DFT results

When Al2ZnNb [No. 119] is calculated with r2SCAN meta-GGA, the volume is 15.6 Å³ per atom. When Sn2Cs3Br7 [No. 139] is calculated with r2SCAN+rVV10, the volume is 40.5 Å³ per atom. We ran r2SCAN+rVV10 on Cd4Mn2Ba3Sb6 [No. 139] and found that its volume is 29.5 Å³ per atom. When Ba3CuZnSb3 [Amm2] is calculated with r2SCAN meta-GGA, the volume is 33.8 Å³ per atom. We ran r2SCAN+rVV10 on Bi2Ba [No. 11] and found that its volume is 37.4 Å³ per atom. We ran r2SCAN+D4 on AsI3 (arsenic(III) iodide) [No. 194] and found that its volume is 45.6 Å³ per atom. As measured, AsI3 (R-3) has a volume of 40.19 Å³/atom (diffraction). When Be2Co2Sm [No. 12] is calculated with r2SCAN meta-GGA, the volume is 13.8 Å³ per atom. We ran r2SCAN meta-GGA on d-type potassium copper trifluoride and found that its volume is 13.3 Å³ per atom. In experiments on KCuF3 (I4/mcm), the volume is 13.48 Å³/atom (diffraction). We ran r2SCAN meta-GGA on NaSbO2 [Cc] and found that its volume is 18.1 Å³ per atom. We ran r2SCAN meta-GGA on Li2Sn3 [P4/mbm] and found that its volume is 22.5 Å³ per atom. We ran r2SCAN meta-GGA on Zr2SiAs3 [P-4m2] and found that its volume is 18.6 Å³ per atom. When TiCaLi2O4 [No. 152] is calculated with r2SCAN meta-GGA, the volume is 11.8 Å³ per atom.